Simulation summary

compound	space group	system	measured	method	remark	result
Sr6Cu2AuBi3	Immm	on the lattice of Ca6Cu2AuBi3	-	r2SCAN+SOC	doubtful: the gap is so narrow that the bands may be crossed or inverted	computed lowest direct bandgap 0.285 eV
hexagonal zinc telluride ZnTe	P6<sub>4</sub>22	-	ZnTe (F-43m): band gap = 2.26 eV (bulk)	evGW0@PBEsol	-	computed lowest direct bandgap 1.200 eV
tetragonal Ga<sub>2</sub>AlPAs<sub>2</sub>	I-4m2	biaxial ε<sub>∥</sub> = -0.8%, (001) plane	-	DD-r2SCANH	-	computed lowest direct bandgap 2.321 eV
tetragonal hafnium tin oxide Hf<sub>3</sub>SnO<sub>8</sub>	I-42m	biaxial ε<sub>∥</sub> = +3.6%, (001) plane	-	r2SCAN+D3(BJ)-ATM	-	computed lowest direct bandgap 3.863 eV
hexagonal potassium fluoride KF	P6<sub>3</sub>/mmc	-	KF (Fm-3m): band gap = 10.8 eV	HSE	-	computed lowest direct bandgap 7.300 eV
trigonal Hg<sub>3</sub>S<sub>2</sub>Se	P31m	using the Cd<sub>3</sub>S<sub>2</sub>Se cell parameters	-	r2SCAN0	-	computed lowest direct bandgap 1.098 eV
Hf2SnS2Se4	P3m1	+1.5% biaxial strain in the (0001) plane	-	MS1	-	computed lowest direct bandgap 1.686 eV
orthorhombic ordered Mg<sub>0.5</sub>Zn<sub>0.5</sub>S<sub>0.75</sub>Te<sub>0.25</sub>	Amm2	-	-	DD-r2SCANH	-	computed lowest direct bandgap 2.652 eV
rhombohedral CdZn<sub>3</sub>GeO<sub>6</sub>	R3m	-	-	HSE	-	computed lowest direct bandgap 1.425 eV; hole eff. mass (directional harmonic avg.) 0.856 mₑ
rutile GeO2	P42/mnm	-1.5% biaxial strain in the (110) plane	unstrained GeO2 (rutile, P42/mnm): band gap = 4.68 eV	mBJ	-	computed lowest direct bandgap 4.133 eV
trigonal Sr<sub>2</sub>H<sub>3</sub>Br	P-3m1	-	-	DD-RSH-CAM	-	computed lowest direct bandgap 3.959 eV
orthorhombic PbYAgS<sub>2</sub>Se	Cmcm	using the BaYAgS<sub>2</sub>Se cell parameters	-	GGA-PBEsol	-	computed lowest direct bandgap 1.248 eV
rhombohedral lutetium indium sulfide LuInS<sub>2</sub>	R3m	using the LuInSe<sub>2</sub> cell parameters	-	HSE	-	computed lowest direct bandgap 2.706 eV
rhombohedral magnesium cadmium zinc selenide MgCdZnSe<sub>3</sub>	R3m	-	-	evGW0@PBEsol	-	computed lowest direct bandgap 2.200 eV
cubic gold sulfide Au<sub>2</sub>S	Pn-3m	uniaxially strained by +1.6% along [111], zero transverse strain	-	DD-r2SCANH	-	computed lowest direct bandgap 3.227 eV
chalcostibite CuSbS<sub>2</sub>	-	uniaxially strained by +3% along [100]	unstrained CuSbS2 (orthorhombic chalcostibite, Pnma): smallest direct gap = 1.41 eV (powder, UV-VIS-NIR diffuse reflectance)	DD-r2SCANH	-	computed lowest direct bandgap 1.465 eV
monoclinic strontium tungsten oxide SrW<sub>2</sub>O<sub>6</sub>	C2/m	biaxially strained by -1.5% in the (001) plane, cell otherwise fixed	-	HISS+SOC	-	computed lowest direct bandgap 3.080 eV; strain-induced change in total energy 7.531 meV/atom; ⟨σ<sub>∥</sub>⟩ (tension positive) -6.048 GPa
orthorhombic strontium tin selenide SrSn<sub>4</sub>Se<sub>5</sub>	Immm	uniaxially strained by -3% along [010], zero transverse strain	-	HISS	-	computed lowest direct bandgap 0.450 eV; strain-induced change in total energy 11.78 meV/atom; uniaxial tensile stress (negative in compression) -4.786 GPa
Sc2SiO5	Cmc21	-	-	HSE	-	computed lowest direct bandgap 5.974 eV
trigonal Ba<sub>2</sub>SH<sub>2</sub>	P-3m1	pressure: 4.5 GPa	-	HSE	-	computed lowest direct bandgap 3.174 eV
orthorhombic ordered Sc<sub>0.4</sub>In<sub>0.6</sub>N	Imm2	-	-	HSE	-	computed lowest direct bandgap 1.944 eV
cubic ordered Sc<sub>0.75</sub>Al<sub>0.25</sub>N	Pm-3m	pressure: 4 GPa	-	HSE	-	computed lowest direct bandgap 1.415 eV
tetragonal ordered Cs<sub>0.5</sub>Rb<sub>0.5</sub>CaP	P4mm	-	-	RS-DDH	-	computed lowest direct bandgap 2.817 eV
rhombohedral ordered PbS<sub>0.25</sub>Se<sub>0.5</sub>Te<sub>0.25</sub>	R3m	pressure: 6 GPa	-	PBE0	-	computed lowest direct bandgap 1.067 eV